Calculated properties

crystal & space group & system & method & remark & calculated band gap [eV] & measured \\
\hline
AlSb (aluminium antimonide) & F-43m, No. 216 & - & GGA-PBE & - & 1.23 & band gap = 1.62 eV (cubic, 298 K) \\
tetragonal germanium oxide & - & +1.6% uniaxial strain along [100], other dimensions held & GW (G₀W₀@PBEsol) & - & 3.45 & unstrained GeO2 (rutile, P42/mnm): band gap = 4.68 eV (10 K, optical absorption) \\
cubic lead titanium oxide & - & started as Pm-3m & PBE0 & - & 3.46 & - \\
Cs2MoZnF6 & Fm-3m, No. 225 & - & HSE & - & 0.00 & - \\
Ni2Ge (dinickel germanide) & P63/mmc, No. 194 & at 10 GPa & PBEsol+SOC & - & 0.00 & - \\
Pb2ZrTiO6 & Amm2 & - & GGA-PBE & - & 2.32 & - \\
Mo3SnSe8 & P-6m2, No. 187 & on the lattice of Mo3SnS8 & rev-vdW-DF2 & - & 0.00 & - \\
LuTaO4 (lutetium orthotantalate) & P-4m2, No. 115 & at 4.5 GPa & HSE06@PBE & - & 4.51 & - \\
Ba2SnTiO6 & Fm-3m, No. 225 & +2% uniaxial strain along [001], other dimensions held & WC & - & 2.59 & - \\
Y4GaN5 & R-3m, No. 166 & on the lattice of Sc4GaN5 & AM05 & doubtful: the gap is so narrow that the bands may be crossed or inverted & 0.08 & - \\
KCuO & I4/mmm & - & HSEsol & - & 2.87 & - \\
Mo2SSe2Te & P3m1, No. 156 & +1.6% biaxial strain in the (0001) plane & PBE0@PBE & - & 1.37 & - \\